compound  symmetry  case  theory  remark  result  observed
ZnSe  -  (001) biaxial strain, ε = -4.5%  PBE  -  strain energy per atom 24.71 meV atom⁻¹; mean in-plane stress σ<sub>∥</sub> (positive = tensile) -3.824 GPa  -
Ta<sub>2</sub>O<sub>5</sub>  Pbam, No. 55  -  PBE  -  relative total energy (Pmm2 phase taken as zero) 18.76 meV atom⁻¹  -
ordered Ge<sub>0.375</sub>Si<sub>0.625</sub>  Amm2, No. 38  -  WC  -  theoretical min. direct gap 0.480 eV  -
AlGaScInO<sub>6</sub>  R3, No. 146  -  MACE-MPA-0 (machine-learned potential)  without LO-TO splitting  highest-frequency Γ mode without LO–TO splitting 646 cm-1  -
ordered In<sub>0.5</sub>Al<sub>0.5</sub>As<sub>0.75</sub>P<sub>0.25</sub>  Pmm2, No. 25  -  r2SCAN  -  theoretical density 4.510 g/cc; ⟨d<sub>NN</sub>⟩ 2.474 Å  -
NbLaO<sub>4</sub>  I4<sub>1</sub>/a, No. 88  (001) biaxial strain, ε = +1%  PBE  -  theoretical min. direct gap 4.175 eV  unstrained NbLaO4 (monoclinic fergusonite, C2/c): band gap 4.35 eV (powder, UV-vis diffuse reflectance)
GeSiO4  C2221  -1% uniaxial strain along [001]  PBEsol  -  volume 13.4 Å³ per atom  -
ordered In<sub>0.5</sub>Ga<sub>0.5</sub>Te  I222, No. 23  under biaxial strain of +2% in the (010) plane, other dimensions fixed  PBE  -  strain energy per atom 3.487 meV atom⁻¹; mean in-plane stress σ<sub>∥</sub> (positive = tensile) 0.984 GPa  -
CuRu<sub>3</sub>  Pmm2, No. 25  -  r2SCAN+rVV10  -  volume 13.1 Å³ per atom  -
SnTiSSe<sub>3</sub>  P3m1, No. 156  -  SevenNet-l3i5+D3(BJ) (machine-learned potential)  without LO-TO splitting  highest-frequency Γ mode without LO–TO splitting 310 cm-1  -
Hg<sub>3</sub>S<sub>2</sub>Te  I-4m2, No. 119  -  Stillinger-Weber (force field)  without LO-TO splitting  highest-frequency Γ mode without LO–TO splitting 341 cm-1  -
ordered Hg<sub>0.8</sub>Zn<sub>0.2</sub>S<sub>0.4</sub>Te<sub>0.6</sub>  R3m, No. 160  -  SCAN  -  theoretical energy band gap 0.00 eV  -
In<sub>2</sub>AgKSe<sub>4</sub>  I-4, No. 82  under an applied pressure of 8 GPa  PBE  -  volume 24.0 Å³ per atom  -
GaAl2As2Sb  P3m1  -  PET-OMAD-S (machine-learned potential)  -  B<sub>0</sub> 59 GPa  -
ZrNbCSi  R3m  -  SevenNet-l3i5 (machine-learned potential)  -  single-crystal elastic constant C44 92.29 GPa; isotropic Poisson ratio (VRH) 0.292; longitudinal acoustic velocity (polycrystalline average) 6.730 km s⁻¹; polycrystalline shear wave velocity 3.649 km s⁻¹; Θ<sub>D</sub> (elastic) 489.9 K  -
ordered SnS<sub>1.25</sub>Se<sub>0.75</sub>  P3m1, No. 156  (0001) biaxial strain, ε = +2%  LDA  doubtful: the gap is so narrow that the bands may be inverted  m<sub>e</sub>* 0.31 m_e  -